Computed values

hexagonal SnSiC2(10-10) slab (space group P6_3mc), 5.8 Å film
functional: GGA-PBE
mean NN distance: 1.894 Å
separation of the film's two opposite outermost atomic planes: 4.793 Å
shortest interatomic contact: 1.743 Å

orthorhombic Pd2SiGe(010) slab (space group Pmc2_1), 6.2 Å film
functional: GGA-PBEsol
remark: doubtful
electronic density of states near the Fermi level (within about 0.2 eV): 0.346 states/eV per atom

rhombohedral Pb2SSe (space group R-3m)
functional: PBE+rVV10L
calculated minimum direct band gap: 0.217 eV
experiment: PbS0.5Se0.5 (alloy, Fm-3m): band gap 0.33 eV (300 K)

tetragonal Ru2Al3 (space group I4/mmm)
functional: GGA-PBE
V/N: 13.9 Å³ per atom

bcc Ta(110) slab, 9.3 Å film
functional: GGA-PBE
work function Φ: 4.80 eV
experiment: work function 4.8 eV (single crystal, (110) face, linear temperature fit extrapolated to 0 K, thermionic emission)

monoclinic GeSi3(100) slab (space group C2), 10.1 Å film, hydrogen-capped
functional: GGA-PBE
slab thickness between the outermost non-H nuclei: 8.009 Å
minimum interatomic distance excluding H atoms: 2.313 Å

Pt3PdSi4 (space group Pm), Au substituting for Pt (site 2 of 3), 1 in 12
functional: GGA-PBEsol
electronic density of states near the Fermi level (within about 0.4 eV): 0.267 states/eV per atom

hexagonal TaNbC2 (space group P-6m2)
functional: GGA-PBE
electronic density of states near the Fermi level (within about 0.2 eV): 0.394 states/eV per atom
G_VRH: 141.1 GPa
Young's modulus E in the Hill approximation: 367.4 GPa
elastic constant C11: 572.4 GPa
elastic constant C12: 184.6 GPa
elastic constant C13: 169.0 GPa

rock-salt ScBi (space group Fm-3m), (001) surface, 15.0 Å film
functional: GGA-PBEsol
E_surf: 0.58 J m⁻²

hcp Cu
functional: r²SCAN
electronic density of states near the Fermi level (within about 0.4 eV): 0.302 states/eV per atom

GeSb2Se4 (space group R-3m), (11-20) surface, 7.6 Å film
functional: GGA-PBEsol
E_surf: 0.10 J m⁻²

trigonal InScO3 (space group P3m1)
functional: r²SCAN
V/N: 11.8 Å³ per atom